According to rev-vdW-DF2, V$_2$Mo$_2$Se$_3$Te$_5$ (No. 8) (at 8 GPa) has an average volume per atom of 20 Å^3/atom.
According to GGA-PBEsol, Co$_3$Si (No. 194) (+3% axial strain in the [0001] direction) has an average volume per atom of 10 Å^3/atom.
At the LDA level, KCN (R3m) shows an average volume per atom of 17 Å^3/atom.
According to LDA, MgCd2Zn2O5 (I-4m2) (+1.6% biaxial strain in the (001) plane) has an average volume per atom of 13 Å^3/atom.
At the HSE level, In$_2$Al$_3$AsP$_4$ (No. 160) shows an average volume per atom of 23 Å^3/atom.
At the PET-OMat-S (machine-learned potential) level, Au$_3$Hg$_4$ (No. 139) shows an average volume per atom of 22 Å^3/atom.
At the PET-OMat-S (machine-learned potential) level, FePdSb (No. 129) shows an average volume per atom of 17 Å^3/atom.
According to r²SCAN, KIrSe$_2$ (No. 164) has an average volume per atom of 23 Å^3/atom.
According to r²SCAN, Zn$_2$SnGeN$_4$ (No. 31) (+0.75% (010) biaxial strain) has an average volume per atom of 12 Å^3/atom.
At the r²SCAN level, L12 Fe3Ga (Pm-3m) (+2% uniaxial strain along [110]) shows an average volume per atom of 12 Å^3/atom. Experiment gives unstrained Fe3Ga (Pm-3m) a volume of 12.45 Å³/atom (diffraction).
At the OFR2 level, B2 ruthenium aluminide (No. 221) shows an average volume per atom of 13 Å^3/atom. In the lab, it shows a volume of 13.39 Å³/atom (diffraction).
At the r2SCAN+D4 level, Ba$_4$Bi$_2$S (No. 139) shows an average volume per atom of 45 Å^3/atom.
At the r²SCAN level, Ag4Zn2SnSiO8 (P1) shows an average volume per atom of 14 Å^3/atom.
According to r2SCAN+D3(BJ), LiO$_2$Br (No. 138) (-1.2% (001) biaxial strain) has an average volume per atom of 14 Å^3/atom.
At the MACE-MPA-0 (machine-learned potential) level, La$_2$Mo$_4$O$_{15}$ (No. 14) (+0.5% (001) biaxial strain) shows an average volume per atom of 16 Å^3/atom.
According to GGA-PBEsol, CoAu$_4$Ni$_2$Cu (No. 99) has an average volume per atom of 14 Å^3/atom.
According to PET-OMat-S (machine-learned potential), CoPtSi (P4/nmm) (-1.5% uniaxial strain along [001]) has an average volume per atom of 13 Å^3/atom.
According to MACE-MPA-0 (machine-learned potential), Sr$_2$Hf$_2$ZrO$_8$ (No. 12) has an average volume per atom of 16 Å^3/atom.
At the SOGGA level, Ga$_5$Al$_3$P$_8$ (No. 38) (-1% axial strain in the [001] direction) shows an average volume per atom of 20 Å^3/atom.
According to GGA-PBEsol, RbLi2AsCl6 (R-3) has an average volume per atom of 27 Å^3/atom.
At the HSE level, NiGeO3 (R32) (R32 order with 88% unlike pairs) (remark: not the ground state) shows an average volume per atom of 9 Å^3/atom.
At the GGA-PBEsol level, LaCu$_2$BiO$_2$Te$_2$ (No. 35) shows an average volume per atom of 19 Å^3/atom.
According to rMS-RPBEl, MgTiCdGa (No. 47) has an average volume per atom of 18 Å^3/atom.
At the MACE-MPA-0 (machine-learned potential) level, TiCoSi (No. 189) shows an average volume per atom of 13 Å^3/atom.